[DFT-PBEsol] tetragonal C3Ge2Si5 (I-4m2): unit cell dimension a = 3.308 angstrom, length of lattice vector c = 25.16 angstrom, density = 3.880 g/cm^3, mean NN distance = 2.013 angstrom, distance from carbon to the closest atom in its first coordination shell = 1.928 angstrom, maximum distance from C to its first-shell neighbors = 1.947 angstrom
[rVV10] WCr3O12 (Pm), +3% biaxial strain in the (001) plane: unit cell dimension a = 4.237 angstrom, b-axis length = 3.629 angstrom, length of lattice vector c = 12.89 angstrom, density = 4.453 g/cm^3, mean NN distance = 1.697 angstrom, distance from tungsten to the closest atom in its first coordination shell = 1.720 angstrom
[DFT-PBE] tetragonal LuNi2B2C (lutetium nickel borocarbide) (I4/mmm), at 4 GPa: unit cell dimension a = 3.448 angstrom, length of lattice vector c = 10.49 angstrom, density = 8.686 g/cm^3, mean NN distance = 1.837 angstrom, distance from carbon to the closest atom in its first coordination shell = 1.486 angstrom, maximum distance from C to its first-shell neighbors = 1.486 angstrom; vs expt.: LuNi2B2C (I4/mmm) at ambient pressure: a = 3.463 Å (298 K)
[DFT-PBEsol] orthorhombic GeHf2O8Sn (Immm), +2.4% uniaxial strain along [100]: unit cell dimension a = 6.392 angstrom, b-axis length = 6.585 angstrom, length of lattice vector c = 6.666 angstrom, density = 8.005 g/cm^3, mean NN distance = 1.978 angstrom, distance from hafnium to the closest atom in its first coordination shell = 2.055 angstrom
[DFT-PBE] monoclinic Au2I2PTe3 (Pm), +1% biaxial strain in the (001) plane: unit cell dimension a = 4.629 angstrom, b-axis length = 4.109 angstrom, length of lattice vector c = 13.00 angstrom, density = 7.131 g/cm^3, mean NN distance = 2.821 angstrom, distance from tellurium to the closest atom in its first coordination shell = 2.538 angstrom
[DFT-PBE] rhombohedral Co3NiSi8 (cobalt nickel silicide) (R-3m), +1% biaxial strain in the (10-10) plane: unit cell dimension a = 3.778 angstrom, length of lattice vector c = 37.63 angstrom, density = 4.882 g/cm^3, mean NN distance = 2.311 angstrom, distance from cobalt to the closest atom in its first coordination shell = 2.294 angstrom, maximum distance from Co to its first-shell neighbors = 2.353 angstrom
[DFT-r2SCAN] tetragonal MgO6Sr2Te (P4/mmm), at 2 GPa: unit cell dimension a = 3.939 angstrom, length of lattice vector c = 8.199 angstrom, density = 5.523 g/cm^3, mean NN distance = 2.048 angstrom, distance from magnesium to the closest atom in its first coordination shell = 1.970 angstrom, maximum distance from Mg to its first-shell neighbors = 1.970 angstrom
[DFT-PBEsol] tetragonal ruthenium sesquisilicide (P-4c2): unit cell dimension a = 5.550 angstrom, length of lattice vector c = 8.848 angstrom, density = 6.980 g/cm^3, mean NN distance = 2.320 angstrom, distance from silicon to the closest atom in its first coordination shell = 2.297 angstrom, maximum distance from Si to its first-shell neighbors = 2.420 angstrom; vs expt.: a = 5.52 Å (tetragonal), density = 6.96 g/cm³ (tetragonal, 300 K)
[DFT-PBEsol] trigonal NiAg2In intermetallic (P3m1), at 8 GPa: unit cell dimension a = 2.887 angstrom, length of lattice vector c = 8.549 angstrom, density = 10.47 g/cm^3, mean NN distance = 2.636 angstrom, distance from silver to the closest atom in its first coordination shell = 2.601 angstrom, maximum distance from Ag to its first-shell neighbors = 2.887 angstrom
[DFT-PBEsol] tetragonal Co2HfSi2 (cobalt hafnium silicide) (I4/mmm): unit cell dimension a = 3.689 angstrom, length of lattice vector c = 9.523 angstrom, density = 9.032 g/cm^3, mean NN distance = 2.342 angstrom
[DFT-PBEsol] monoclinic CsInTe3 (cesium indium telluride) (P21/c): unit cell dimension a = 7.908 angstrom, b-axis length = 13.19 angstrom, length of lattice vector c = 7.839 angstrom, density = 5.158 g/cm^3, mean NN distance = 2.996 angstrom, lattice angle β of the conventional cell = 96.69 deg
[DFT-PBEsol] trigonal AsIn3Sb2 (P3m1), +1% biaxial strain in the (0001) plane: unit cell dimension a = 4.557 angstrom, length of lattice vector c = 10.99 angstrom, density = 5.570 g/cm^3, mean NN distance = 2.740 angstrom, distance from indium to the closest atom in its first coordination shell = 2.643 angstrom, maximum distance from In to its first-shell neighbors = 2.831 angstrom
[DFT-PBE] trigonal Co3Al intermetallic (P-3m1), -2% uniaxial strain along [11-20]: unit cell dimension a = 2.595 angstrom, length of lattice vector c = 7.962 angstrom, density = 7.393 g/cm^3, mean NN distance = 2.469 angstrom, distance from aluminum to the closest atom in its first coordination shell = 2.507 angstrom, maximum distance from Al to its first-shell neighbors = 2.595 angstrom
[DFT-PBEsol] Te4Se5 (P1): unit cell dimension a = 6.880 angstrom, b-axis length = 6.882 angstrom, length of lattice vector c = 6.884 angstrom, density = 6.057 g/cm^3, mean NN distance = 2.606 angstrom, distance from tellurium to the closest atom in its first coordination shell = 2.658 angstrom
[DFT-PBE] monoclinic Ge3N8Si3 (C2), +1.2% biaxial strain in the (010) plane: unit cell dimension a = 9.548 angstrom, b-axis length = 6.603 angstrom, length of lattice vector c = 6.700 angstrom, density = 4.562 g/cm^3, mean NN distance = 1.779 angstrom, distance from germanium to the closest atom in its first coordination shell = 1.852 angstrom
[DFT-r2SCAN] monoclinic I2O6Zn (P21), -1.5% biaxial strain in the (001) plane: unit cell dimension a = 5.414 angstrom, b-axis length = 5.042 angstrom, length of lattice vector c = 9.530 angstrom, density = 5.300 g/cm^3, mean NN distance = 1.846 angstrom, distance from oxygen to the closest atom in its first coordination shell = 1.819 angstrom; vs expt.: I2O6Zn (monoclinic, P21): a = 5.465, b = 10.952, c = 5.129 Å (300 K, c setting, powder XRD, on the paper's own axes); unstrained I2O6Zn (phase not stated): density = 5.063 g/cm³ (278 K)
[DFT-PBEsol] tetragonal HfZrO4 (HZO) (P-4m2), -0.8% biaxial strain in the (001) plane: unit cell dimension a = 3.541 angstrom, length of lattice vector c = 5.172 angstrom, density = 8.546 g/cm^3, mean NN distance = 2.059 angstrom, distance from zirconium to the closest atom in its first coordination shell = 2.065 angstrom, maximum distance from Zr to its first-shell neighbors = 2.065 angstrom
[DFT-PBE] orthorhombic ZrTi3O8 (zirconium titanium oxide) (C222): unit cell dimension a = 5.449 angstrom, b-axis length = 10.01 angstrom, length of lattice vector c = 5.456 angstrom, density = 4.051 g/cm^3, mean NN distance = 1.957 angstrom, distance from titanium to the closest atom in its first coordination shell = 1.929 angstrom
[DFT-PBE] trigonal RbAu3Se2 (rubidium gold selenide) (P-3m1), -0.75% uniaxial strain along [0001]: unit cell dimension a = 6.298 angstrom, length of lattice vector c = 5.593 angstrom, density = 7.211 g/cm^3, mean NN distance = 2.695 angstrom, distance from selenium to the closest atom in its first coordination shell = 2.473 angstrom, maximum distance from Se to its first-shell neighbors = 2.473 angstrom; vs expt.: unstrained RbAu3Se2 (P-3m1): a = 6.112 Å (single crystal, single-crystal diffraction)
[DFT-PBEsol] AuBr (gold(I) bromide), ultrathin sheet (remark: doubtful): unit cell dimension a = 5.796 angstrom, mean NN distance = 2.489 angstrom, distance from bromine to the closest atom in its first coordination shell = 2.489 angstrom, maximum distance from Br to its first-shell neighbors = 2.489 angstrom
[DFT-PBE] tetragonal TiCoNiAl intermetallic (P4mm): unit cell dimension a = 2.983 angstrom, length of lattice vector c = 5.738 angstrom, density = 6.259 g/cm^3, mean NN distance = 2.529 angstrom
[DFT-PBE] tetragonal Mg2CrIr5B2 (magnesium chromium iridium boride) (P4/mbm): unit cell dimension a = 9.461 angstrom, length of lattice vector c = 2.923 angstrom
[DFT-PBE] monoclinic PbBi intermetallic (C2/m), -1% uniaxial strain along [100]: unit cell dimension a = 15.77 angstrom, b-axis length = 4.767 angstrom, length of lattice vector c = 7.470 angstrom, density = 9.885 g/cm^3, mean NN distance = 3.197 angstrom, distance from lead to the closest atom in its first coordination shell = 3.166 angstrom
[DFT-r2SCAN] tetragonal In2S2Te (I4/mmm): unit cell dimension a = 4.845 angstrom, length of lattice vector c = 10.19 angstrom, density = 5.851 g/cm^3, mean NN distance = 2.837 angstrom
[DFT (LDA)] Ti2PtNiSi4 (Pm), -1% biaxial strain in the (001) plane: unit cell dimension a = 5.250 angstrom, b-axis length = 3.583 angstrom, length of lattice vector c = 5.967 angstrom, density = 6.833 g/cm^3, mean NN distance = 2.370 angstrom, distance from nickel to the closest atom in its first coordination shell = 2.252 angstrom
[DFT-PBE] monoclinic In3Au5O4 (indium gold oxide) (C2/m), at 5 GPa: unit cell dimension a = 8.361 angstrom, b-axis length = 6.143 angstrom, length of lattice vector c = 8.731 angstrom, density = 10.40 g/cm^3, mean NN distance = 2.115 angstrom, average distance from the Au site to its 2 nearest neighbors = 2.042 angstrom
[PBE+U] rhombohedral FeO3Sb (R3c): unit cell dimension a = 5.671 angstrom, length of lattice vector c = 14.51 angstrom
[DFT-PBEsol] monoclinic Ge8Si7Sn (Pm), +2% biaxial strain in the (100) plane: unit cell dimension a = 6.797 angstrom, b-axis length = 4.047 angstrom, length of lattice vector c = 13.41 angstrom, density = 4.108 g/cm^3, mean NN distance = 2.423 angstrom, distance from silicon to the closest atom in its first coordination shell = 2.368 angstrom
[PBE+U] monoclinic Cr2O7Si2 (C2/m): unit cell dimension a = 6.239 angstrom, b-axis length = 8.396 angstrom, length of lattice vector c = 4.683 angstrom, lattice angle β of the conventional cell = 101.5 deg
[DFT-PBEsol] γ-O8P2Zn3, +1% uniaxial strain along [010]: unit cell dimension a = 5.023 angstrom, b-axis length = 8.530 angstrom, length of lattice vector c = 8.640 angstrom, density = 3.986 g/cm^3, mean NN distance = 1.639 angstrom, distance from zinc to the closest atom in its first coordination shell = 1.931 angstrom; vs expt.: unstrained O8P2Zn3 (monoclinic): density = 4 g/cm³ (288 K)
[DFT-PBE] tetragonal Rb3K3Au2O2 (rubidium potassium gold oxide) (P-4m2), +1.2% uniaxial strain along [110]: unit cell dimension a = 5.500 angstrom, length of lattice vector c = 10.91 angstrom, density = 4.022 g/cm^3, mean NN distance = 2.941 angstrom, distance from potassium to the closest atom in its first coordination shell = 2.644 angstrom, maximum distance from K to its first-shell neighbors = 2.750 angstrom
[DFT-PBE] 2H-CuGaO2 (P63/mmc), +1.5% biaxial strain in the (0001) plane: unit cell dimension a = 3.067 angstrom, length of lattice vector c = 11.50 angstrom, density = 5.860 g/cm^3, mean NN distance = 1.912 angstrom, distance from oxygen to the closest atom in its first coordination shell = 1.870 angstrom, maximum distance from O to its first-shell neighbors = 2.035 angstrom; vs expt.: unstrained CuGaO2 (R-3m): density = 6.034 g/cm³ (X-ray)